First-principles data

Ni5CuAg2Ru4 (Cm, monoclinic), ordered, space group Cm, 22% unlike pairs; HSE06; calculated bandgap: 0.00 eV
Sn3S3Se2Te (P3m1), +1.6% biaxial strain in the (0001) plane; rev-vdW-DF2; energy difference ΔE with respect to the unstrained lattice: 4.177 meV/atom; average in-plane normal stress (+ tensile, − compressive): 1.632 GPa
TiHf2O5 (Cmc21, orthorhombic), 2 GPa; r2SCAN; net magnetic moment μ: 0.25 μB per atom
PtSnTi2S8 (P2/m, monoclinic); GFN1-xTB (tight binding) (remark: doubtful: it relaxed to a cell whose proportions differ from the given one's by over 8%); average volume per atom: 16.6 A^3/atom
BaYCu2Ga2 (P-3m1); PET-MAD-S 1.6 (machine-learned potential); bulk modulus B0: 60 GPa
TiY4N5 (I4/m, tetragonal); PET-MAD-S 1.6 (machine-learned potential); bulk modulus B0: 162 GPa
MoU2 (I4/mmm, tetragonal); r2SCAN; average volume per atom: 18.7 A^3/atom
C18H14O2Se2 (P-1, triclinic); HSE06+D3(BJ); calculated minimum direct band gap: 1.482 eV
MgCaRb2Sb2 (P-4m2, tetragonal), uniaxial [001] strain of -1%; r2SCAN (remark: doubtful); hole effective mass mh* harmonically averaged over directions: 0.896 m_e
high-temperature V3O5; GAM; electronic density of states near the Fermi level (within about 0.4 eV): 0.626 states/eV per atom; spin polarisation near the Fermi level: 99.85 %; maximum site-projected spin moment: 1.827 μ_B [measured: V3O5 (P2/c): ordered moment 1.05 μB (for V, 1.5 K, neutron powder diffraction)]
NiSiP2 (P-4m2, tetragonal); PBEsol; lowest Γ-point phonon frequency excluding acoustic modes (imaginary reported as negative): 136.1 cm-1
Sc6RuTe2 (P-62m), -1.5% uniaxial strain along [1-100]; r2SCAN; energy difference ΔE with respect to the unstrained lattice: -1.898 meV/atom; axial stress under uniaxial loading (tensile positive): -0.254 GPa
Rh8Al5Ga3 (R3); r2SCAN+SOC (remark: doubtful: it includes the strain energy of another functional's geometry); E_form: -0.86 eV per atom
MgGaInO4 (R3m, rhombohedral), +1.6% (0001) biaxial strain, out-of-plane dimension fixed; LDA; energy difference ΔE with respect to the unstrained lattice: 6.681 meV/atom; average in-plane normal stress (+ tensile, − compressive): 5.997 GPa
Fe2SrSe4 (I4/m, tetragonal); v2-sregTM; electronic density of states near the Fermi level (within about 0.2 eV): 0.789 states/eV per atom; spin polarisation near the Fermi level: 21.60 %; maximum site-projected spin moment: 1.797 μ_B
TlRbF2 (Amm2, orthorhombic); DD-r2SCANH; calculated bandgap: 5.86 eV
Pb2LiCuS2F2 (P-4m2), -3.6% biaxial strain in the (001) plane; HSE06; calculated bandgap: 2.04 eV
Zr4HfCN4 (R3m, rhombohedral), uniaxial [1-100] strain of +1.5%, laterally clamped; MACE-MPA-0 (machine-learned potential); energy difference ΔE with respect to the unstrained lattice: 3.770 meV/atom; axial stress under uniaxial loading (tensile positive): 6.458 GPa
HgCoS2 (R-3m); LDA; average volume per atom: 17.1 A^3/atom
Ba2Lu2S5 (Ima2); r2SCAN; calculated minimum direct band gap: 2.295 eV
Pt2Ag (Cmcm); r2SCAN; ρ_calc: 17.41 g/cm3; mean nearest-neighbour distance: 2.775 Å; lattice constant a: 4.082 Å; lattice parameter b: 11.99 Å; lattice constant c: 3.883 Å
SmAsSe (P4/nmm, tetragonal), biaxial ε∥ = -2.4%, (001) plane; PBEsol; out-of-plane strain normal to (001): 2.274 %
MgMnNb6 (Pm-3, cubic), in the unit cell of Nb6MnAl; PBEsol; bulk modulus B0: 189 GPa
YPd (Cmcm), on the lattice of YCu; MACE-MPA-0 (machine-learned potential); Voigt–Reuss–Hill shear modulus: 29.90 GPa; VRH Young's modulus: 81.15 GPa; Poisson's ratio (Hill): 0.357; polycrystalline longitudinal elastic wave velocity vl: 4.261 km s⁻¹; polycrystalline transverse sound velocity: 2.010 km s⁻¹; elastic Debye temperature θD: 240.7 K
rhombohedral Bi (R-3m), +1% biaxial strain in the (10-10) plane; r2SCAN+D3(BJ); electronic density of states near the Fermi level (within about 0.2 eV): 0.076 states/eV per atom
GaCu2Ca (R-3m, rhombohedral), in the unit cell of CaCu2Al; r2SCAN; elastic Debye temperature θD: 307.4 K
Fe2LaBaO6 (P4/mmm, tetragonal); HSE06; calculated bandgap: 0.00 eV
VHfSe2Te2 (P3m1, trigonal); PBEsol+DMFT; calculated bandgap: 0.00 eV
Rb2SI4 (I4/mmm, tetragonal); TASK (remark: doubtful); hole effective mass mh* harmonically averaged over directions: 5.179 m_e
AsS2 (P63/mmc, hexagonal); LDA (remark: doubtful: it includes the strain energy of another functional's geometry); ΔE relative to P21: 314.5 meV/atom
Cu4P3Se4 (P-1, triclinic); LAK (remark: doubtful: it includes the strain energy of another functional's geometry); E_form: -0.20 eV per atom
SnCaBr4 (C2/m, monoclinic); HSE06 (remark: doubtful: it includes the strain energy of another functional's geometry); E_form: -1.55 eV per atom